Calculated properties

Crystal	Space group	Case	experimental value	Theory	Calculated E_g [eV]
CuSbAs2	I-42d, tetragonal	under biaxial strain of -3% in the (001) plane	-	r2SCAN	0.00
cubic BaTiO3	Pm-3m	-	band gap = 3.41 eV (thermal gap from high-temperature equilibrium conductivity (above 600 C), conductivity minimum vs PO2)	PBEsol0	3.83
2H delafossite CuAlO2	-	+6.75% shear, axes [1-100] and [0001]	-	MN12-SX	3.66
ZrPo	P6_3/mmc, hexagonal	+1.5% strain along [1-100], no Poisson relaxation	-	HSE06	0.00
SnNbMoS6	P3m1	-	-	HSE06	0.00
Ba2ZrHfO6	P4/mmm	-	-	HSE06	4.87
LuGa3	I4/mmm	-	LuGa3 (Pm-3m): band gap = 0 eV (a metal, no gap)	r2SCAN+SOC	0.00
In2Ga2Te3O3	Cm, monoclinic	-	-	HSE06+D3(BJ)	0.00